Calculated properties

AM05+U run on VCu₃S₃Se (space group No. 160), uniaxial strain ε = -0.75% along [112̄0] finished: calculated minimum vertical band gap = 1.625 eV
mBEEF run on SnBr₂ (space group No. 12), uniaxial strain ε = -0.75% along [100] finished: calculated minimum vertical band gap = 2.521 eV; vs observed: unstrained SnBr2 (Pnma): band gap = 3.4 eV (powder, 300 K, diffuse reflectance)